Calculations on SiGeO4 (space group C2221) with PBEsol (remark: doubtful: it includes the strain energy of another functional's geometry) yield a formation enthalpy of -2.27 eV/atom.
Calculations on ScGaN2 (space group R-3m) with PBEsol yield a formation enthalpy of -1.08 eV/atom.
Calculations on Rb2N2O3SeS2 (space group Pm) with LDA (remark: doubtful: it includes the strain energy of another functional's geometry) yield a formation enthalpy of -0.65 eV/atom.
Calculations on TiIrSi2 (space group Pmc21) with PBEsol yield a formation enthalpy of -0.59 eV/atom.
Calculations on TaNbW2SSe7 (space group Pm) with rev-vdW-DF2 (remark: doubtful: it includes the strain energy of another functional's geometry) yield a formation enthalpy of -0.71 eV/atom.
Calculations on spinel NiRh2S4 with LDA (remark: doubtful: it includes the strain energy of another functional's geometry) yield a formation enthalpy of -0.64 eV/atom.
Calculations on WMoSe3Te (space group Pmn21) with PET-OMAD-S+D3(BJ) (machine-learned potential) yield a formation enthalpy of -0.51 eV/atom.
Calculations on a nanosheet of ZrTiP2Cl2 (space group Pm) (1-layer-thick film) with r2SCAN+D3(BJ) yield a formation enthalpy of -1.18 eV/atom.
Calculations on orthorhombic WP with LDA yield a formation enthalpy of -0.49 eV/atom.
With TPSS, we obtain for spinel Ge3N4 (remark: doubtful: it includes the strain energy of another functional's geometry) a formation enthalpy of 0.03 eV/atom. When Ge3N4 (phase not stated) is measured, the formation enthalpy is -65.3 kJ/mol (298 K).
With r2SCAN, we obtain for Ti3C2F (space group P-4m2) a formation enthalpy of -1.04 eV/atom.
Calculations on spinel ZnSc2S4 with PBEsol yield a formation enthalpy of -1.63 eV/atom.
With PBEsol, we obtain for La4Pb3 (space group I-43d) a formation enthalpy of -0.64 eV/atom. In experiments on it, the formation enthalpy is -489 kJ/mol (give or take 0.022, at 300 K, by direct isoperibol calorimetry).
With PBE, we obtain for SnGeSi2O8 (space group P1) (remark: doubtful: it includes the strain energy of another functional's geometry) a formation enthalpy of -2.05 eV/atom.
With r2SCAN, we obtain for CsKTl2O2 (space group P-1) a formation enthalpy of -1.08 eV/atom.
With rVV10, we obtain for a nanosheet of GeSb2S2Te2 (space group R3m) (1-layer-thick film) a formation enthalpy of -0.12 eV/atom.
Calculations on Cd2Sn2As3P (space group C2) with PET-OMAD-S (machine-learned potential) yield a formation enthalpy of -0.09 eV/atom.
With rSCAN, we obtain for PtS2 (space group P-3m1) (remark: doubtful: it includes the strain energy of another functional's geometry) a formation enthalpy of -0.42 eV/atom. When PtS2 (P-3m1) is measured, the formation enthalpy is -108.8 kJ/mol.
With PBE, we obtain for BaGe3 (space group R-3m) a formation enthalpy of -0.30 eV/atom.
With PET-OMAD-S+D3(BJ) (machine-learned potential), we obtain for a nanosheet of Sn5S3Se7 (space group Cm) (1-layer-thick film) a formation enthalpy of -0.29 eV/atom.
With PET-OMAD-S (machine-learned potential), we obtain for ZrSi2 (space group Cmcm) a formation enthalpy of -0.76 eV/atom. Measurements on it find a formation enthalpy of -0.559 eV/atom.
Calculations on Cd2Hg2SeTe3 (space group R3m) with r2SCAN+D3(BJ) (remark: doubtful: it includes the strain energy of another functional's geometry) yield a formation enthalpy of -0.36 eV/atom.
Calculations on Al2PSb (space group Cm) with PBE+D3(BJ) (remark: doubtful: it includes the strain energy of another functional's geometry) yield a formation enthalpy of -0.28 eV/atom.
Calculations on HfSeTe (space group P3m1) with r2SCAN (remark: doubtful: it includes the strain energy of another functional's geometry) yield a formation enthalpy of -1.25 eV/atom.